First-principles data

[DFT (PBE)] Al3PAsSb [P3m1, trigonal], on the lattice of Ga3PAsSb: calculated band-gap energy = 0.54 eV
[PW91] Be2Mn [P63/mmc, hexagonal] (remark: doubtful: it includes the strain energy of another functional's geometry): formation enthalpy = -0.25 eV per atom
[r²SCAN+D3(BJ)] HfZr2TiSe8 [P2/m, monoclinic], -1% biaxial strain in the (100) plane: longest Zr–X distance (X = first-shell neighbor) = 2.687 Å, strain component in the direction normal to (100) = 0.446 %
[DFT (PBEsol)] LiSbTe2 [R-3m, rhombohedral]: cell volume per atom = 27.4 Å3/atom
[r2SCAN meta-GGA] TlAsF6 [R-3]: formation enthalpy = -2.34 eV per atom
[HSE06@PBE] In4Se3S, sheet: calculated band-gap energy = 2.28 eV
[HSEsol] Bi2AlFeO6 [R3, rhombohedral], +1.5% uniaxial strain along [0001] (remark: not the ground state): total magnetic moment per atom = 0.50 μB/atom
[DFT-LDA] Sn [P63/mmc, hexagonal]: bulk modulus B0 = 46 GPa; vs experimental value: Sn (tetragonal, I41/amd): bulk modulus = 55.4 GPa (298 K)
[HSE06 hybrid DFT] HfTi2TaO8 [Pm, monoclinic]: calculated band-gap energy = 0.00 eV
[revPBE] alpha-SnS, -0.5% uniaxial strain along [001] (remark: doubtful): electron effective mass = 0.18 m_0; vs experimental value: unstrained SnS (orthorhombic, Pnma): electron mass = 0.45 m_e (density-of-states)
[BLYP] FeCoPd2 [Fm-3m, cubic]: total magnetic moment per atom = 1.40 μB/atom
[AM05] inverse perovskite Ca3PbO, +2% uniaxial strain along [110]: cell volume per atom = 22.7 Å3/atom; vs experimental value: unstrained Ca3PbO (Pm-3m): volume = 22.77 Å³/atom (diffraction)
[DFT (PBEsol)] Cu2Se [Pn-3m, cubic]: electron effective mass = 0.34 m_0
[DFT (PBE)] Hf2TiTaN4 [P2/m, monoclinic], on the lattice of Hf2TiVN4: density of states within about 0.2 eV of the Fermi energy = 0.371 states/eV per atom
[DFT-LDA] AlBN2 [P3m1, trigonal]: polycrystalline shear modulus in the Voigt-Reuss-Hill approximation = 159.9 GPa, modulus of elasticity (Hill average) = 399.7 GPa, elastic constant C11 = 482.0 GPa, elastic constant C12 = 159.0 GPa, elastic constant C13 = 113.6 GPa
[PBE+U] GdIr4As6 [C2/c, monoclinic]: maximum site-projected spin moment = 6.890 μB
[DFT (PBEsol)] GeSnSSe [R3m, rhombohedral], +2% biaxial strain in the (0001) plane, other dimensions held: average nearest-neighbor distance ⟨dNN⟩ = 2.744 Å, smallest first-neighbour distance of germanium = 2.724 Å, longest Ge–X distance (X = first-shell neighbor) = 2.898 Å
[DFT-LDA] antiperovskite ZnCNi3: Voigt-Reuss-Hill Poisson ratio ν_VRH = 0.369, longitudinal sound velocity vl (polycrystalline) = 6.353 km/s, speed of sound (shear waves, polycrystal) = 2.893 km/s, Debye temperature from elastic constants = 450.3 K
[PET-OMAD-S (machine-learned potential)] Sn4S3Te [R-3m, rhombohedral]: bulk modulus B0 = 53 GPa
[PBE+U] CoInFeO4 [Imma, orthorhombic]: total magnetic moment per atom = 0.29 μB/atom
[SevenNet-0 (machine-learned potential)] GeSnO4 [P21]: formation enthalpy = -1.49 eV per atom
[DFT-LDA] CrSbS3, freestanding sheet, -1.2% biaxial strain in its plane: total magnetic moment per atom = 0.57 μB/atom
[DFT (PBE)] LiTaO3 [Cmcm, orthorhombic]: cell volume per atom = 14.4 Å3/atom; vs experimental value: LiTaO3 (R3c): volume = 10.57 Å³/atom (293 K, diffraction)
[DFT (PBE)] Sr5Si3 [I4/mcm, tetragonal], +0.5% biaxial strain in the (001) plane: strain energy = 0.431 meV atom⁻¹, mean in-plane stress (negative in compression) = 0.312 GPa